Simulation summary

r²SCAN run on RhIn4 intermetallic [Amm2] finished: mass per unit volume = 8.09 g cm⁻³, formation energy with respect to competing phases = 7 meV atom⁻¹, E_coh per atom = 3.31 eV per atom, density of states at the Fermi level = 0.28 per eV per atom
GGA-PBE run on L12 UAl3 finished: E_f = -0.14 eV per atom [experimental value: formation enthalpy -0.2808 eV/atom (298 K, adiabatic calorimetry)]
PBEsol+DMFT at 600 K run on SrCoGeO4 [Cc], double counting: following, kelvin: 600 finished: magnetic-ion share of the DMFT DOS at the gap edge where that share is smaller (0 if gapless or if a wide band sets the gap) = 0.0 %, DMFT lasting moment m averaged over the Co sites = 2.9 μ_B
r²SCAN run on Ti3Fe3GeAs2 [P-62m] finished: net magnetic moment μ = 0.00 Bohr magnetons per atom